Simulation summary

[PBE+D3(BJ)] NbW3S5Se3 (#8): lattice constant a = 15.35 Å, lattice constant b = 3.242 Å, lattice constant c = 11.24 Å, density = 7.814 g/cm³, mean distance to the nearest neighbour = 2.445 Å, β of the conventional cell = 127.7 °
[PBEsol] TaMnSi (#157), Ga_Si defect (next to 6 Mn and 3 Ta), substituted fraction x = 1/9: lattice constant a = 6.360 Å, lattice constant c = 3.461 Å, mean distance from the doped site to its 9 nearest neighbours = 2.496 Å, change in volume per atom = 0.638 %
[LDA] TaWN2 (#156), Mo_W defect, with 25% molybdenum: lattice constant a = 3.032 Å, mean distance from the doped site to its 4 nearest neighbours = 2.044 Å, change in volume per atom = 0.144 %
[PBE] half-Heusler TiCoSb (F-43m): lattice constant a = 5.890 Å, density = 7.431 g/cm³, mean distance to the nearest neighbour = 2.550 Å, mean distance from Sb to its 4 nearest neighbours = 2.550 Å [experiment: a = 5.882 Å (half-Heusler, MgAgAs type, ceramic, 300 K, X-ray powder diffraction with Ge standard)]
[PBEsol] rosiaite-type strontium metaantimonate: lattice constant a = 5.312 Å, lattice constant c = 5.370 Å, density = 5.405 g/cm³, mean distance to the nearest neighbour = 2.069 Å, shortest distance between two atoms = 2.010 Å [experiment: a = 5.272, c = 5.366 Å (294 K, diffraction)]
[PBE] PbSiGe2 (#31): lattice constant a = 4.193 Å, lattice constant b = 8.522 Å, lattice constant c = 6.048 Å
[PBEsol] rutile hafnia: lattice constant a = 4.839 Å, lattice constant c = 3.215 Å, density = 9.286 g/cm³, mean distance to the nearest neighbour = 2.087 Å, shortest distance between two atoms = 2.087 Å [experiment: HfO2 (phase not stated): density = 10.2 g/cm³]
[PBEsol] ordered Si0.5Ge0.5 (#8), Bi_Ge defect (next to 1 Ge and 3 Si), in-plane biaxial strain of -1%, (10-10) orientation (pseudocubic {211}), 1-in-27 substitution: lattice constant a = 6.882 Å, lattice constant b = 3.892 Å, lattice constant c = 9.521 Å, mean distance from the doped site to its 4 nearest neighbours = 2.636 Å, change in volume per atom = 0.888 %
[PBEsol] Ru2Al3 (#139), Ge_Al defect (next to 9 Al and 5 Ru), substituted fraction x = 1/15: lattice constant a = 3.076 Å, lattice constant c = 14.22 Å, mean distance from the doped site to its 14 nearest neighbours = 2.769 Å, change in volume per atom = 0.042 %
[PBEsol] Heusler Co2MnSi, Sn_Si defect, substituted fraction x = 1/8: lattice constant a = 5.606 Å, mean distance from the doped site to its 8 nearest neighbours = 2.520 Å, change in volume per atom = 2.485 %
[PBE] LiGaSSe (#156): lattice constant a = 3.667 Å, lattice constant c = 6.274 Å
[PBE] PtNi3Si4 (#26), Sn_Si defect (site 2 of 4), with 6.25% tin: lattice constant a = 3.431 Å, lattice constant b = 11.56 Å, lattice constant c = 5.361 Å, mean distance from the doped site to its 8 nearest neighbours = 2.662 Å, change in volume per atom = 2.308 %
[PBE] ordered Cd0.5Zn0.5Se0.25Te0.75 (#160), S_Se defect, substituted fraction x = 1/4: lattice constant a = 4.436 Å, lattice constant c = 43.58 Å, mean distance from the doped site to its 4 nearest neighbours = 2.611 Å, change in volume per atom = -0.817 %
[PBE] zinc metasilicate (ZnSiO3) (#12): lattice constant a = 17.50 Å, lattice constant b = 2.900 Å, lattice constant c = 5.442 Å
[PBEsol] IrPtNi2Si4 (#6), Ge_Si defect (next to 2 Ir, 3 Ni and 1 Pt), with 6.25% germanium: lattice constant a = 5.262 Å, lattice constant b = 3.438 Å, lattice constant c = 5.909 Å, mean distance from the doped site to its 6 nearest neighbours = 2.454 Å, change in volume per atom = 0.634 %
[r²SCAN] C15 ZrCo2 (Fd-3m), Nb substituting for Zr, 12.5% Nb: lattice constant a = 6.818 Å, mean distance from the doped site to its 16 nearest neighbours = 2.830 Å, change in volume per atom = -0.881 %